First-principles data

Q: What does r2SCAN give for Cl4Cu2FK (No. 2)?
A: The density is 2.87 g/cm³, the energy above competing phases is 13 meV/atom and the cohesive energy is 3.18 eV/atom.

Q: What does r2SCAN give for AuCu2V (No. 57)?
A: The volume is 13.6 Å³ per atom.

Task: estimate the r2SCAN result for BaNbSe5Zr (No. 1).
Answer: density 5.39 g/cm³, energy above competing phases 110 meV/atom, cohesive energy 4.83 eV/atom and states at Fermi level 0.35 per eV per atom

Q: What does PBEsol give for the (101) surface of FeV (No. 140)?
A: The work function is 4.16 eV.

Q: What does r²SCAN+rVV10 give for Cr2S5Sn2 (No. 164)?
A: The formation energy is -0.63 eV per atom.

Task: estimate the r2SCAN result for Ca4O2S4Ti (No. 139) (NSP calculation).
Answer: calculated band gap 0.97 eV

Task: estimate the r2SCAN result for InMoN2 (No. 147).
Answer: net magnetic moment 0.00 μB per atom

Q: What does r²SCAN+rVV10 give for SbSc2Te3 (No. 99)?
A: The density is 5.95 g/cm³, the energy above competing phases is 234 meV/atom, the cohesive energy is 4.09 eV/atom and the states at Fermi level is 0.37 per eV per atom.

Q: What does r2SCAN give for In3N2Sr2 (No. 71)?
A: The net magnetic moment is 0.00 μB per atom.

In experiments on AgAlO2 (P63/mmc), the volume is 11.09 Å³/atom (diffraction).
Q: What does r2SCAN give for AgAlO2 (No. 69)?
A: The volume is 15.2 Å³ per atom.

Q: What does r²SCAN+rVV10 give for CoMgS2 (No. 14)?
A: The density is 2.98 g/cm³, the energy above competing phases is 135 meV/atom and the cohesive energy is 4.20 eV/atom.

Task: estimate the r2SCAN result for CdFe2S4 (No. 164).
Answer: shear modulus 14 GPa and Young's modulus 35 GPa

Task: estimate the r²SCAN+U result for Cl7Fe2Fr (No. 62).
Answer: formation energy -1.30 eV per atom

Task: estimate the r2SCAN result for AgO5RuTa (No. 14).
Answer: formation energy -1.80 eV per atom

Task: estimate the r²SCAN+U result for BiFeMnO6Sr (No. 146).
Answer: gain of the lowest order found, collinear or not, over the try's own 0.0 meV per magnetic atom, gain of a non-collinear order with the crystal held 0.0 meV per magnetic atom, gain of a non-collinear order over the lowest collinear one 0.0 meV per magnetic atom, gain of a non-coplanar order over the lowest flat or collinear one 0.0 meV per magnetic atom, lead of the lowest order, collinear or not, over parallel spins 0.0 meV per magnetic atom and magnetisation with spins free to turn 0.80 T

Task: estimate the r2SCAN result for BaF11FeMn3 (No. 5).
Answer: calculated band gap 0.38 eV

Task: estimate the r²SCAN+rVV10 result for KPdSb2 (No. 160).
Answer: shear modulus 9 GPa and Young's modulus 25 GPa

Task: estimate the HSE06 result for N10O2TiW6 (No. 12).
Answer: calculated least direct gap 0.82 eV, density 11.47 g/cm³ and energy above competing phases 100 meV/atom

Q: What does r2SCAN give for N6SiTh2W (No. 148)?
A: The volume is 11.5 Å³ per atom.

Task: estimate the r2SCAN result for FeSiY (No. 129).
Answer: net magnetic moment 1.00 μB per atom

Task: estimate the r2SCAN result for the (01-18) surface of Na2CoAlO4 (R-3m) (no spin).
Answer: ionization potential 3.65 eV

Task: estimate the r²SCAN+rVV10 result for Se3Sn (No. 3).
Answer: formation energy -0.31 eV per atom

Q: What does r²SCAN+rVV10 give for CCuF6 (No. 4)?
A: The calculated band gap is 2.17 eV.

Task: estimate the r2SCAN result for Fe3Sn4V3 (No. 160).
Answer: formation energy 0.03 eV per atom